| Compound | Space group | System | Theory | Volume [Å³ per atom] | expt. |
|---|---|---|---|---|---|
| mullite-type Bi2Al4O9 | - | under biaxial strain of -1.5% in the (001) plane | GGA-PBEsol | 11.7 | unstrained Bi2Al4O9 (Pbam): volume = 11.87 Å³/atom (diffraction) |
| MgMnTe2 | Cm, monoclinic | - | GGA-PBEsol | 31.3 | - |
| CdZnSeTe | P3m1, trigonal | under uniaxial strain of -1.5% in the [1-100] direction | PET-MAD-S 1.6 (machine-learned potential) | 28.5 | - |
| cubic perovskite lead zirconate | - | at 2 GPa | PET-OMat-S (machine-learned potential) | 14.5 | PbZrO3 (Pbam) at ambient pressure: volume = 14.27 Å³/atom (100 K, diffraction) |
| Nb3Mo3C4 | P4mm | - | MACE-MPA-0 (machine-learned potential) | 12.4 | - |
| ordered In0.5Ga1.5O3 | R3, rhombohedral | under biaxial strain of +2% in the (0001) plane | GGA-PBEsol | 10.7 | - |
| LiScCo4Se8 | F-43m, cubic | - | DFT-LDA | 18.4 | - |
| Ba2TiNbO6 | P4/mmm, tetragonal | - | GGA-PBEsol | 13.2 | - |
| Sn2GeSiO8 | I-4, tetragonal | - | GGA-PBEsol | 10.1 | - |
| NaInRe2O8 | I-4, tetragonal | - | GGA-PBEsol | 15.6 | - |
| chromium | I-43m, cubic | - | MEAM (force field) | 12.3 | Cr (Im-3m): volume = 11.99 Å³/atom (diffraction) |
| Cu2InGaO4 | P2/m, monoclinic | under uniaxial strain of -1% in the [100] direction | PET-MAD-S 1.6 (machine-learned potential) | 12.2 | - |